Simulation summary

## ordered K0.5Li0.5BeBi [P-3m1, trigonal]
r2SCAN results
average lattice thermal conductivity at room temperature: 2.544 W/(m·K)
basal-plane (⊥ c) lattice thermal conductivity at room temperature: 3.278 W/(m·K)
c-axis phonon thermal conductivity κph at room temperature: 1.077 W/(m·K)
directionally averaged lattice thermal conductivity at room temperature without isotope scattering: 2.550 W/(m·K)

## Mg3N2 [R-3c]
CAM-B3LYP results
calculated energy gap: 5.56 eV
lab value: Mg3N2 (Ia-3): band gap = 2.8 eV

## ordered Mg0.25Zn0.75S0.25Te0.75 [Pm, monoclinic]
r2SCAN results
electron effective mass: 0.17 m₀

## AgCuCo2O4 [P-6m2, hexagonal]
r2SCAN results
remark: without LO-TO splitting
highest Γ-point phonon frequency: 732 cm^-1

## Ca2Co2AgAuGe4 [C222]
HSE12s results
remark: not the ground state; doubtful
atomic volume: 19.4 Å³/atom

## rubidium zinc chloride (Rb2ZnCl4) [I4/mmm, tetragonal]
PET-MAD-S 1.6 (machine-learned potential) results
atomic volume: 28.3 Å³/atom
lab value: Rb2ZnCl4 (Pnma): volume = 30.66 Å³/atom (diffraction)

## ordered Mg0.4Hg0.2Zn0.4Te [R3m, rhombohedral], +2.25% shear, axes [0001] and [11-20]
r2SCAN+D4 results
strain energy per atom: 0.677 meV per atom
shear stress τ: 0.305 GPa

## magnesium carbodiimide (MgCN2) [P6_3/mmc, hexagonal]
PET-MAD-S 1.6 (machine-learned potential) results
average lattice thermal conductivity at room temperature: 22.95 W/(m·K)
basal-plane (⊥ c) lattice thermal conductivity at room temperature: 21.48 W/(m·K)
c-axis phonon thermal conductivity κph at room temperature: 25.88 W/(m·K)
directionally averaged lattice thermal conductivity at room temperature without isotope scattering: 23.71 W/(m·K)

## ordered Al0.4In0.2Ga0.4As [Cm, monoclinic], -2.4% equibiaxial strain in (010)
r2SCAN results
min. optical phonon freq. at Γ (imag. as negative): 56.03 cm^-1

## ordered Ti2Mo0.5W0.5C2 [Pm, monoclinic], -0.75% equibiaxial strain in (001)
PBEsol results
electronic DOS in a window of about ±0.2 eV centered on the Fermi energy: 0.348 states/eV per atom
strain energy per atom: 1.901 meV per atom
average of the two in-plane principal stresses (tension taken as positive): -3.743 GPa

## Mg2LiTlSe4 [Cm, monoclinic]
PBEsol results
atomic volume: 26.4 Å³/atom

## HfTiS4 [Pmn21]
MACE-MPA-0 (machine-learned potential) results
formation enthalpy: -1.29 eV per atom

## ordered In0.75Ga0.25P0.5Sb0.5 [Cm, monoclinic], external pressure of 2 GPa
r2SCAN results
unit-cell edge length a: 14.23 Å
lattice constant b: 4.262 Å
unit cell dimension c: 7.427 Å
ρ: 5.393 g/cm³
average nearest-neighbour interatomic distance: 2.535 Å
shortest In–neighbor distance in the first coordination shell: 2.506 Å

## Zr2AlN [R-3m]
r2SCAN results
calculated energy gap: 0.00 eV

## ordered Mg0.2Zn0.8Se [I-4m2, tetragonal], -3% equibiaxial strain in (001)
HISS results
calculated Eg (direct): 3.075 eV

## VRuNiAu [Pmmm, orthorhombic]
LDA results
electronic DOS in a window of about ±0.2 eV centered on the Fermi energy: 0.934 states/eV per atom
average electron speed at the Fermi level: 2.243 10⁵ m/s
DOS spin polarization near EF: 16.13 %
largest single-site spin moment (m_max): 0.194 μB

## WNbC2 [R3m, rhombohedral]
PBEsol results
remark: without LO-TO splitting
highest Γ-point phonon frequency: 727 cm^-1

## ordered In0.5Ga0.5P0.5Sb0.5 [R3m, rhombohedral]
PET-OMat-S (machine-learned potential) results
formation enthalpy: -0.08 eV per atom

## L12 VPd3, under biaxial strain of +2.4% in the (111) plane, other dimensions fixed
WC results
remark: not the ground state
magnetic moment: 0.32 Bohr magnetons per atom

## LuAlB2O6 [R-3, rhombohedral]
PBEsol+D3 results
remark: doubtful: it includes the strain energy of another functional's geometry
formation enthalpy: -3.00 eV per atom

## Ti4Pt4In2BiSb [I-4, tetragonal], +3% strain applied along the [110] axis
r2SCAN results
min. optical phonon freq. at Γ (imag. as negative): 71.17 cm^-1

## B6Si [R-3m, rhombohedral]
PBEsol results
formation enthalpy: 0.06 eV per atom
lab value: B6Si (phase not stated): formation enthalpy = -117 kJ/mol

## Cr3Si-type Mo3Pt
r2SCAN results
largest normal-mode wavenumber at the simulation cell's Brillouin-zone center: 251.9 cm^-1
polycrystalline Poisson's ratio ν (Hill average): 0.356
aggregate compressional wave velocity VP: 5.612 km s⁻¹
S-wave velocity of the polycrystalline material: 2.653 km s⁻¹
ΘD (elastic): 356.3 K

## HfCo4Pt [F-43m, cubic]
r2SCAN results
formation enthalpy: -0.35 eV per atom